Calculated properties

RbLiTeI₆ [P312] by r2SCAN+D3(BJ) (remark: without LO-TO splitting) => ω_max(Γ) 227 cm^-1
tetragonal scheelite BiVO4 [I41/a], -1% biaxial strain in the (001) plane by evGW@r2SCAN => computed electronic band gap 4.11 eV
SrAl₂B₂O₇ [R32] by N12 => volume per atom 13.7 A^3/atom [experiment: volume 13.84 Å³/atom (diffraction)]
zinc germanium nitride [R3m] by PBEsol => VRH shear modulus G 79.45 GPa, modulus of elasticity (Hill average) 205.0 GPa, C11 289.6 GPa, C12 116.4 GPa, C13 84.26 GPa, C33 317.3 GPa
Ga₂Al₂N₃P [Cm] by PBEsol => ΔEf -0.62 eV per atom
TaIr [Cmcm] by LDA => computed electronic band gap 0.00 eV
Sn₃WS₆Se₂ [P3m1] by r2SCAN+rVV10 => ΔEf -0.49 eV per atom
Lu₄CS₃ [I4/mmm] by LDA => computed electronic band gap 0.00 eV
BaMnSn [P4/nmm] by HISS => computed electronic band gap 0.00 eV
Ti2N [R-3m], at 8 GPa by PET-OMat-S (machine-learned potential) (remark: without LO-TO splitting) => ω_max(Γ) 636 cm^-1
GaAlB₂As₄ [Cm] by r2SCAN (remark: doubtful) => CBM effective mass 0.35 m_e
AgCu₅ [Pmmm] by EAM (force field) => lowest optical-branch frequency at the BZ center (negative for an imaginary mode) 71.31 cm^-1
Po3TeCl4 [Cm] by PET-MAD-S 1.6+D3(BJ) (machine-learned potential) => VRH shear modulus G 10.20 GPa, modulus of elasticity (Hill average) 25.65 GPa, maximum zone-centre vibrational frequency of the computational cell 267.4 cm^-1, polycrystalline Poisson's ratio ν (Hill average) 0.257
B3NP2 [Imm2] by PBEsol => ΔEf -0.43 eV per atom
SrZrRh₂ [P4/mmm] by r2SCAN => ρ_calc 7.874 g/cm³, mean nearest-neighbour distance 2.885 Å, lattice parameter a 3.309 Å, cell parameter along the c axis 7.410 Å, average nearest-neighbor distance at the 5-coordinate Rh site 2.811 Å
PdCoO₂ delafossite by PBEsol => lowest optical-branch frequency at the BZ center (negative for an imaginary mode) 161.2 cm^-1